Calculated properties

At the r²SCAN level, ScAlO3 perovskite (Pnma) shows a volume per atom of 9 Å^3/atom. When it is measured, the volume is 9.30 Å³/atom (293 K, diffraction). At the r2SCAN+rVV10 level, Zn4PNCl2 (I-42m) shows a volume per atom of 19 Å^3/atom.